crystal & space group & case & functional & remark & result & measured \\
\hline
CdSn2O3 & P4/nmm & on the lattice of MgSn2O3 & LDA & - & average DOS within approximately ±0.4 eV of the Fermi level 0.195 states/eV per atom & - \\
Ta2WMo3C6 & Cm & +4.5% uniaxial strain along [001] & GGA-PBE & - & average DOS within approximately ±0.4 eV of the Fermi level 0.449 states/eV per atom; energy relative to the unstrained structure 20.14 meV atom⁻¹; axial stress under uniaxial loading (tensile positive) 12.67 GPa & - \\
hexagonal MoGe₂C₃ & P6₃mc & - & GGA-PBEsol & - & average DOS within approximately ±0.4 eV of the Fermi level 0.268 states/eV per atom & - \\
perovskite YVO₃ & Pnma & starting from the P21/c structure & r²SCAN & - & average DOS within approximately ±0.4 eV of the Fermi level 0.341 states/eV per atom; degree of spin polarisation around E_F 99.99 %; largest local magnetic moment (spin contribution) 1.824 Bohr magnetons; energy per atom referenced to the Pnma structure 0.00 meV atom⁻¹ & ordered moment 1.6 μB (distorted perovskite, below 71 K, for V, neutron scattering) \\
Sn3C2Ge & Cm & - & GGA-PBEsol & - & average DOS within approximately ±0.4 eV of the Fermi level 0.120 states/eV per atom & - \\
orthorhombic BaCuF₄ & Cmc2₁ & - & LDA & doubtful: this method may have relaxed the cell to another structure than the given one & average DOS within approximately ±0.4 eV of the Fermi level 0.309 states/eV per atom & - \\
orthorhombic Hf₃Ni₂Si₃ & Cmcm & (100)-plane biaxial strain: +3.6% & GGA-PBEsol & - & average DOS within approximately ±0.4 eV of the Fermi level 0.508 states/eV per atom; energy relative to the unstrained structure 33.20 meV atom⁻¹; average in-plane stress (tensile positive) 9.501 GPa & - \\
HfNb2Mo3N6 & P3m1 & - & LAK & - & average DOS within approximately ±0.4 eV of the Fermi level 0.469 states/eV per atom & - \\
orthorhombic ZrTaW₂Si₈ & C222 & -3% uniaxial deformation along [100], cell otherwise fixed & GGA-PBEsol & - & average DOS within approximately ±0.4 eV of the Fermi level 0.366 states/eV per atom; energy relative to the unstrained structure 10.15 meV atom⁻¹; axial stress under uniaxial loading (tensile positive) -7.829 GPa & - \\
trigonal Pb₁₃Si₃ & P3m1 & - & LDA & - & average DOS within approximately ±0.4 eV of the Fermi level 0.419 states/eV per atom & - \\
trigonal ZrPb₃S₄Se₄ & P3m1 & - & GGA-PBE & - & average DOS within approximately ±0.4 eV of the Fermi level 0.407 states/eV per atom & - \\
monoclinic ordered Ni₂Ge₀.₂₅Si₀.₇₅ & Pm & -3.6% uniaxial deformation along [001], cell otherwise fixed & r²SCAN & - & average DOS within approximately ±0.4 eV of the Fermi level 0.388 states/eV per atom & - \\